Computed values

* ordered GaSb0.5P0.5 (P-4m2): PBEsol+D3 calculated band gap 0.22 eV
* gold(001) slab (Fm-3m), film 10.3 angstroms in thickness: DFT (PBEsol) calculated band gap 0.00 eV [measured: bulk Au (Fm-3m): band gap 0 eV (a metal, no gap)]
* zinc aluminate spinel (Fd-3m): LDA+U calculated band gap 4.40 eV
* Ge2Si(100) slab (Pmn2_1), slab thickness 6.0 Å, H-passivated: hybrid DFT (HSE06) calculated band gap 2.26 eV